Calculated properties

Formula, Space group, Case, Theory, Theoretical smallest direct gap [eV], experimental value
CNNaO, R3m, ε_biax = +1.5% in the (0001) plane, HSE06@PBE, 6.104, -
MgB2SnO6, R-3, -, PBE0@PBE, 6.592, -
rock-salt SSr, Fm-3m, ε_biax = +2.4% in the (001) plane, PBE0@PBE, 4.753, "unstrained SSr (NaCl structure, Fm-3m): smallest direct gap 4.83 eV (2 K, at X)"
FInO, R-3m, -, HSE06@PBE, 3.380, -
GaN2Y, P-4m2, "under biaxial strain of -3% in the (001) plane, other dimensions fixed", GW (G0W0 from PBEsol), 2.922, -
rock-salt ClRb, -, -, HSE06@PBE, 6.337, "band gap 8.5 eV (rock salt, mostly low-temperature values)"
stishovite (O2Si), P4_2/mnm, -, PBE0, 8.019, "optical gap 8.75 eV (single crystal, 290 K, optical absorption threshold)"
defect chalcopyrite Al2HgSe4, -, -, HSE06@PBE, 2.393, -
hexagonal LiO, -, ε_biax = +1.5% in the (11-20) plane, GW (G0W0 from PBE), 5.224, "unstrained LiO (P63/mmc): optical gap 3.0 eV (powder, 295 K, UV/Vis diffuse reflectance)"
rock-salt CaS, -, -, HSE06@PBE, 4.414, "smallest direct gap 5.34 eV (NaCl type, single crystal, 2 K, direct gap at X point)"
AlAs2B, P-4m2, -, HSE06@PBE, 1.376, -
Li2NaP, Fm-3m, -, HSE06@PBE, 3.265, -